B3N3H6Cl6 (Pnma): calculated and measured properties

Density
- calculated, r2SCAN+rVV10: 1.96 g/cm³
- expt.: 1.87 g/cm³ (single crystal)

Volume
- calculated, r2SCAN+rVV10: 13.8 Å³/atom
- expt.: 14.46 Å³/atom (diffraction)